DFT results

## monoclinic Ta3GeSi5 (001) surface (C2, monoclinic), slab thickness = 19.8 Å
DFT-r2SCAN results
remark: doubtful: the cell may not be fully relaxed
E_vac − E_F: 4.29 eV

## CdZnSSe (Pmm2), Li substituting for Zn (site 2 of 3), 1 in 6
DFT-HSE06 results
calculated widest band gap in the vicinity of the Fermi level: 2.058 eV
calculated occupied-unoccupied gap: 0.000 eV
observed: Cd0.5Zn0.5S0.5Se0.5 (wurtzite, P63mc): band gap = 2.45 eV (film, 300 K, optical transmission)

## rhombohedral FrYS2 (R-3m, rhombohedral)
PET-MAD-S 1.6+D3(BJ) (machine-learned potential) results
K_0: 42 GPa

## TiNb6Ga (Amm2), W substituting for Ti, 1 in 4
DFT-r2SCAN results
substitutional energy: 0.45 eV

## rhombohedral CaGe2P2 (R-3m, rhombohedral), freestanding sheet, 2-layer-thick film
DFT-r2SCAN results
remark: doubtful
E_vac − E_F: 3.82 eV

## rhombohedral PtPdNi2 (11-20) surface (R3m, rhombohedral), slab thickness = 5.3 Å
DFT-r2SCAN results
total magnetic moment per atom: 0.62 μB per atom

## tetragonal BaScAs (101) surface (P4/nmm, tetragonal), slab thickness = 11.9 Å
optB88-vdW results
calculated E_g: 0.00 eV

## monoclinic PdAl3 (P21/m, monoclinic), Cd incorporated on the Al sublattice (Cd_Al) (3-fold site), doped with 3.33% cadmium
DFT-HSE06 results
average DOS within approximately ±0.4 eV of the Fermi level: 0.216 states/eV per atom

## Mg2Pd3Sn2 (R3m)
optPBE-vdW results
average DOS within approximately ±0.2 eV of the Fermi level: 0.384 states/eV per atom

## trigonal ZrTi3C2Se2 (P3m1, trigonal), vanadium incorporated on the Ti sublattice (site 3 of 3), doped with 16.7% vanadium
DFT-r2SCAN results
unit-cell parameter a: 3.317 Å
unit-cell parameter c: 11.77 Å
average distance from the dopant site to its 3 nearest neighbors: 2.131 Å
lattice volume change on a per-atom basis: -1.192 %

## orthorhombic B3Si (Imma, orthorhombic), Co incorporated on the B sublattice (Co_B) (site 4 of 4), 1 out of 48
optPBE-vdW results
remark: doubtful: it includes the strain energy of another functional's geometry
substitutional energy: 2.49 eV

## monoclinic CuNb2Se6 (C2/m, monoclinic), freestanding sheet, 2-layer-thick film
optB88-vdW results
average DOS within approximately ±0.2 eV of the Fermi level: 0.368 states/eV per atom